Simulation summary

DD-RSH-CAM run on tetragonal Li₂ScBS₄ [I-4, no. 82], cell parameters taken from Li₂AlBS₄ finished: computed band gap = 4.11 eV
SevenNet-l3i5 (machine-learned potential) run on α-Ga₄GeO₈ finished: volume = 11.3 Å³/atom; vs measured: volume = 10.84 Å³/atom (diffraction)
PBEsol run on tetragonal Zr₈CuAgGa₂ [P422, no. 89] finished: formation energy = -0.28 eV/atom
HSE06 run on orthorhombic TiCrRu₅Ir [Amm2, no. 38] (remark: doubtful: the cells may be in different spin or electronic states, so their differences needn't come from the stated change) finished: energy of mixing from TiCrIr6 and TiCrRu6 in the P4/mmm structure = 6.040 meV/atom
LDA run on tetragonal SrScAs [P4/nmm, no. 129] finished: formation energy = -0.96 eV/atom
LDA run on orthorhombic Zr₂CN [Pmma, no. 51] finished: volume = 12.0 Å³/atom
MACE-MPA-0 (machine-learned potential) run on orthorhombic Ga₃AlSbAs₃ [Pmm2, no. 25] (remark: without LO-TO splitting) finished: highest zone-center phonon frequency = 320 cm-1
rVV10 run on tetragonal Ti₂Au₂Cu₂InAl [P-4m2, no. 115] finished: density of states within about 0.2 eV of the Fermi level = 0.560 states/eV per atom
rVV10 run on trigonal HfVPtS₆ [P3m1, no. 156] finished: volume = 20.1 Å³/atom
PBEsol run on hexagonal Au₂Al [P-62m, no. 189] (remark: doubtful) finished: phonon-limited resistivity at 300 K = 19.7 μΩ cm; vs measured: Au2Al (phase not stated): resistivity = 13.1 μΩ cm
r2SCAN run on Cs3H2F [Immm], +1.5% biaxial strain in the (001) plane finished: lattice constant a = 4.454 Å, lattice constant b = 6.319 Å, lattice constant c = 13.12 Å, density = 3.774 g/cm³, mean distance to the nearest neighbour = 3.082 Å, shortest distance from Cs to its first shell of neighbours = 3.032 Å
PBEsol+U run on monoclinic CdZn₃W₄O₁₆ [P2, no. 3], (100) in-plane biaxial strain of +2%, no out-of-plane cell relaxation finished: computed smallest direct gap = 3.091 eV
r2SCAN run on cubic Mn₂CoAl [F-43m, no. 216], -0.5% axial strain in the [001] direction finished: volume = 12.9 Å³/atom
HSE06 run on monoclinic Pb₄Se₂STe [Cm, no. 8], +1% axial strain in the [001] direction finished: longest distance from S to its first shell of neighbours = 3.100 Å
LDA run on hexagonal V₂Nb₃N₅ [P-6m2, no. 187], cell parameters taken from Ta₂Nb₃N₅ finished: density of states within about 0.2 eV of the Fermi level = 0.174 states/eV per atom
PBEsol run on rhombohedral Ti₂CSn [R-3m, no. 166] finished: formation energy = -0.78 eV/atom
PBEsol run on rhombohedral Be₂Zn₃Se₄Te [R3m, no. 160], under biaxial strain of -3% in the (11-20) plane finished: volume = 20.4 Å³/atom
r2SCAN run on AlSc3O6 [R3] finished: volume = 10.8 Å³/atom
PBEsol run on hexagonal Mg₄Cu₂SnGe [P-6m2, no. 187] finished: computed band gap = 0.00 eV
r2SCAN run on TiPdCoGa [F-43m] finished: volume = 13.9 Å³/atom
LDA run on orthorhombic Mg₂Ni₄AsP₃ [Amm2, no. 38], applied [100]–[001] shear of +5.4% finished: density of states within about 0.2 eV of the Fermi level = 0.416 states/eV per atom, energy relative to the unstrained cell = 3.830 meV/atom, shear stress = 1.722 GPa
PBEsol run on triclinic AgMnInS₃ [P1, no. 1], under biaxial strain of +1% in the (001) plane finished: lattice constant a = 4.003 Å, lattice constant b = 5.716 Å, lattice constant c = 6.864 Å, density = 4.575 g/cm³, mean distance to the nearest neighbour = 2.390 Å, shortest distance from S to its first shell of neighbours = 2.327 Å
PBEsol run on monoclinic Ba₂LaBiO₆ [C2/m, no. 12], under uniaxial strain of -4.5% in the [010] direction, other dimensions fixed (remark: without LO-TO splitting) finished: highest zone-center phonon frequency = 675 cm-1
HSE06 run on tetragonal Ti₅MoAu₂ [P-4m2, no. 115] finished: density of states within about 0.2 eV of the Fermi level = 0.571 states/eV per atom
SevenNet-0 (machine-learned potential) run on tetragonal Pd₅Ag₂Cu [I4/mmm, no. 139] finished: elastic constant C44 = 55.87 GPa, Poisson's ratio (Hill average) = 0.394, longitudinal speed of sound in a polycrystal = 4.012 km/s, transverse speed of sound in a polycrystal = 1.677 km/s, elastic Debye temperature = 225.5 K
PET-OMat-S (machine-learned potential) run on YGe2TaO8 [I-4m2] finished: volume = 12.2 Å³/atom
EAM (force field) run on tetragonal W₂Ni [I4/mcm, no. 140] finished: volume = 14.3 Å³/atom
EAM (force field) run on tetragonal Ag₂Pt₅Cu [I4/mmm, no. 139] finished: lowest optical phonon at the zone centre (negative if imaginary) = 65.27 cm⁻¹
r2SCAN run on cubic Ta₂MoPt [Fm-3m, no. 225] finished: density of states within about 0.2 eV of the Fermi level = 0.976 states/eV per atom, mean Fermi velocity = 3.898 10⁵ m/s
MACE-MPA-0 (machine-learned potential) run on hexagonal MoCoP [P-62m, no. 189] finished: volume = 11.9 Å³/atom
HSE06 run on Mg2ScCu [F-43m] finished: volume = 19.0 Å³/atom
r2SCAN+D3(BJ) run on orthorhombic RbSc₂Cl₇ [Cmmm, no. 65], under biaxial strain of +1.5% in the (001) plane finished: computed band gap = 2.85 eV